Simulation summary

Task: estimate the PBE0 result for FeBiTe (space group P21/c) (remark: doubtful: the cells may differ in a second way, such as a distortion that only some of them made, so their differences needn't come from the stated change; without LO-TO splitting).
Answer: ω_max(Γ) 301 cm-1

Q: What does DFT (r2SCAN) give for Al4 As4 In1 Sb1 (space group R3m) (using the InAl4P4Sb cell parameters) (remark: without LO-TO splitting)?
A: The ω_max(Γ) is 417 cm-1.

Q: What does DFT (r2SCAN) give for Bi1 Na1 O6 Sc2 (space group R3) (under 8 GPa pressure) (remark: without LO-TO splitting)?
A: The ω_max(Γ) is 691 cm-1.

Q: What does rVV10 give for N2O (space group Pnma) (at 4 GPa) (remark: without LO-TO splitting)?
A: The ω_max(Γ) is 2251 cm-1.

Task: estimate the hybrid DFT (HSE06) result for Ga1 Li2 (space group Cmcm) (+2% strain applied along the [010] axis) (remark: without LO-TO splitting).
Answer: ω_max(Γ) 409 cm-1

Q: What does DFT (r2SCAN) give for Ag1 Ba1 Pd1 Sr1 (space group Amm2) (biaxially strained by -2% in the (001) plane) (remark: without LO-TO splitting)?
A: The ω_max(Γ) is 121 cm-1.

Q: What does SevenNet-l3i5 (machine-learned potential) give for KNaLiVTe4 (space group I-4) (remark: without LO-TO splitting)?
A: The ω_max(Γ) is 319 cm-1.

Task: estimate the DFT (PBEsol) result for palmierite-type Sr3V2O8 ((0001) biaxial strain, ε_∥ = -3.6%, ε_⊥ = 0) (remark: without LO-TO splitting).
Answer: ω_max(Γ) 917 cm-1

Q: What does MACE-MPA-0 (machine-learned potential) give for C15 LaPt2 (remark: without LO-TO splitting)?
A: The ω_max(Γ) is 193 cm-1.

As measured, CrSi2 (P6222) has a highest zone-centre phonon of 456 cm⁻¹ (single crystal, 295 K, circularly polarised Raman).
Q: What does DFT (PBEsol) give for C40 CrSi2 (space group P6222) (remark: without LO-TO splitting)?
A: The ω_max(Γ) is 483 cm-1.

Q: What does MACE-MPA-0 (machine-learned potential) give for As1 Ca1 Cd1 Sb1 Sr1 (space group Cmc21) (under uniaxial strain of +2% in the [100] direction, other dimensions fixed) (remark: without LO-TO splitting)?
A: The ω_max(Γ) is 195 cm-1.

Task: estimate the DFT (PBEsol) result for ordered In0.25Ga0.75Sb (space group Pmm2) (remark: without LO-TO splitting).
Answer: ω_max(Γ) 213 cm-1

Q: What does r2SCAN+D4 give for GaAsS4 (space group I-4) (on the lattice of InAsS4) (remark: without LO-TO splitting)?
A: The ω_max(Γ) is 396 cm-1.

Q: What does hybrid DFT (HSE06) give for Rh2 Ti1 Y1 (space group P4/mmm) (remark: without LO-TO splitting)?
A: The ω_max(Γ) is 290 cm-1.

Task: estimate the rVV10 result for SiCl4 (space group I-42m) (remark: without LO-TO splitting).
Answer: ω_max(Γ) 558 cm-1

Q: What does DFT (PBEsol) give for O4 Pt1 Sr2 (space group Cmmm) (using the Ca2PtO4 cell parameters) (remark: without LO-TO splitting)?
A: The ω_max(Γ) is 568 cm-1.

Q: What does HISS give for Mg1 O2 (space group Pa-3) (biaxially strained by -3% in the (001) plane) (remark: without LO-TO splitting)?
A: The ω_max(Γ) is 1072 cm-1.

Task: estimate the PET-OMat-S (machine-learned potential) result for Au6 Hg2 Pt3 Zn1 (space group Cmm2) (biaxially strained by -1% in the (100) plane) (remark: without LO-TO splitting).
Answer: ω_max(Γ) 157 cm-1

Q: What does PET-OMat-S (machine-learned potential) give for infinite-layer LaNiO2 (remark: without LO-TO splitting)?
A: The ω_max(Γ) is 528 cm-1.

Q: What does PET-OMat-S (machine-learned potential) give for Ge1 In1 Mn2 (space group P4/mmm) (remark: without LO-TO splitting)?
A: The ω_max(Γ) is 220 cm-1.

Task: estimate the DFT (PBEsol) result for As1 Ba2 F2 Sb1 Zn2 (space group P4mm) (under uniaxial strain of -1.5% in the [100] direction, other dimensions fixed) (remark: without LO-TO splitting).
Answer: ω_max(Γ) 259 cm-1

Q: What does DFT (PBEsol) give for Ni2 Si3 (space group I4/mmm) (remark: without LO-TO splitting)?
A: The ω_max(Γ) is 471 cm-1.

Q: What does DFT (PBEsol) give for LiAgF2 (space group R-3m) (remark: without LO-TO splitting)?
A: The ω_max(Γ) is 485 cm-1.

Task: estimate the DFT (PBEsol) result for Lu1 Os1 Si3 (space group I4mm) (remark: without LO-TO splitting).
Answer: ω_max(Γ) 444 cm-1